* tetragonal AgMn₂GaTe₄ in I4̄2m, no. 121, constrained to the AgZn₂GaTe₄ lattice: DFT (r2SCAN) net spin moment 1.25 Bohr magnetons per atom
* cubic TiS₂, -2.25% biaxial strain in (110), no Poisson relaxation: DFT (r2SCAN) ⟨dNN⟩ 2.406 angstrom, minimum distance from Ti to its nearest neighbors 2.404 angstrom, d_max from Ti to its first coordination shell 2.418 angstrom
* orthorhombic Al₅Bi₂AsSe₃ in Pmm2, no. 25: SevenNet-l3i5 (machine-learned potential) atomic volume 29.9 Å³/atom
* rhombohedral MoB₂, pressure: 2.5 GPa: HSE12s atomic volume 8.9 Å³/atom [lab value: MoB2 (P6/mmm) at ambient pressure: volume = 8.36 Å³/atom (diffraction)]
* trigonal Hf₂ReS₃Te₃ in P3m1, no. 156: PET-OMat-S (machine-learned potential) (remark: doubtful: it includes the strain energy of another functional's geometry) heat of formation -0.74 eV/atom
* trigonal Ga₄B₂PSb₅ in P3m1, no. 156: DFT (r2SCAN) calculated band gap Eg 0.00 eV
* orthorhombic NiGe, [001] axis strained uniaxially by -1%: PET-OMAD-S (machine-learned potential) (remark: without LO-TO splitting) highest optical phonon frequency at Γ 279 1/cm
* InGeTe2 in R-3m: hybrid DFT (HSE06) density of states within about 0.2 eV of the Fermi energy 0.356 states/eV per atom, average Fermi velocity 8.501 10⁵ m/s
* tetragonal HgCdC₄N₄S₄ in I4̄, no. 82: DFT (r2SCAN) atomic volume 20.5 Å³/atom
* rhombohedral Ga₂Al₃N₅ in R3m, no. 160: DFT-PBEsol minimum optical phonon frequency ω_min at the Γ point (imaginary modes negative) 93.32 1/cm, one-third of the trace of the high-frequency dielectric tensor 5.062, Tr(κL)/3 at 300 K 122.6 W/m·K, κL perpendicular to c at 300 K 147.5 W/m·K, direction-averaged lattice contribution to the thermal conductivity at 300 K with every element isotopically pure 130.6 W/m·K, zero-frequency electronic refractive index (directional average) 2.250
* monoclinic SrCa₂Cd₃Se₆ in C2, no. 5: MS-B86bl atomic volume 26.2 Å³/atom
* trigonal CrHfAs₂ in P3̄m1, no. 164, +1% equibiaxial strain in (0001): PBEsol+DMFT long-time d-shell moment in the paramagnet (maximum over sites) 3.284 Bohr magnetons, largest instantaneous d-electron local moment 3.538 Bohr magnetons
* orthorhombic Li₂GeSe₃ in Imm2, no. 44: DD-RSH-CAM calculated minimum direct band gap 2.237 eV
* Cd2MgZn3O6 in P1: MACE-MPA-0 (machine-learned potential) heat of formation -1.61 eV/atom
* cubic Ba₆ZrSe₈ in Fm3̄m, no. 225: DFT-PBEsol elastic constant C44 15.80 GPa, Voigt-Reuss-Hill Poisson ratio ν_VRH 0.262, polycrystalline longitudinal sound velocity 3.719 km s⁻¹, vt (polycrystal) 2.112 km s⁻¹, elastic Debye temperature θD 212.9 K
* CaMg2Al2Se6 in P1: DFT (r2SCAN) atomic volume 28.1 Å³/atom
* monoclinic Ga₃BN₂As₂ in Cm, no. 8: DFT-PBEsol (remark: without LO-TO splitting) highest optical phonon frequency at Γ 825 1/cm
* trigonal Ga₆Se₅S in P3m1, no. 156, [11̄00] axis strained uniaxially by +2.4%: DFT (LDA) E_strain 3.493 meV/atom, uniaxial stress σ (positive in tension) 2.134 GPa
* MgVSn in P4/nmm, at 4 GPa: SCAN density of states within about 0.2 eV of the Fermi energy 0.561 states/eV per atom
* BCT-ZnO, uniaxially strained by +2.4% along [001], zero transverse strain: rigid-ion Morse (force field) E_strain 4.970 meV/atom, uniaxial stress σ (positive in tension) 5.341 GPa
* trigonal Cd₈S₇O in P3m1, no. 156: PET-MAD-S 1.6 (machine-learned potential) elastic Debye temperature θD 202.5 K
* trigonal W₂TiSiC₄ in P3m1, no. 156: HISS minimum optical phonon frequency ω_min at the Γ point (imaginary modes negative) 64.76 1/cm
* Sn2SSe3 in P-3m1: DFT (r2SCAN) (remark: doubtful: it includes the strain energy of another functional's geometry) heat of formation -0.44 eV/atom
* tetragonal Na₂GeMoN₄ in I4̄, no. 82, [001] axis strained uniaxially by -1.6%: DFT (r2SCAN) ⟨ε⊥⟩ 0.564 %